Within PBE, indium(III) fluoride (InF3) in R-3c is found to have a volume of 16.4 Å^3/atom. When it is measured, the volume is 15.19 Å³/atom (diffraction).
Within r2SCAN+rVV10, cotunnite-type SrH2 in Pnma is found to have a volume of 14.6 Å^3/atom. When it is measured, the volume is 14.93 Å³/atom (293 K, diffraction).
lacunar spinel AlV4S8 in F-43m was studied in PBEsol, where its volume equals 16.5 Å^3/atom.
Within BLYP, NaCl-type rubidium hydride is found to have a volume of 28.9 Å^3/atom. Experimentally, it has a volume of 27.35 Å³/atom (298 K, diffraction).